Computed values

formula & symmetry & system & theory & volume [Å³/atom] & expt. \\
\hline
sodium zinc orthosilicate & C222$_1$ & - & MACE-MPA-0+D3(BJ) (machine-learned potential) & 12.9 & Na2ZnSiO4 (Pc): volume = 12.51 Å³/atom (diffraction) \\
RuCo$_2$Ni$_2$Si$_{10}$ (ruthenium cobalt nickel silicide) & R-3m & (0001)-plane biaxial strain: +2% & SevenNet-l3i5 (machine-learned potential) & 13.6 & - \\
SrTiO3 & Amm2 & - & PBEsol & 11.8 & SrTiO3 (Pm-3m): volume = 11.91 Å³/atom (diffraction) \\
Mn-Fe compound MnFe$_3$ & C2/m & - & PET-OMat-S (machine-learned potential) & 11.0 & - \\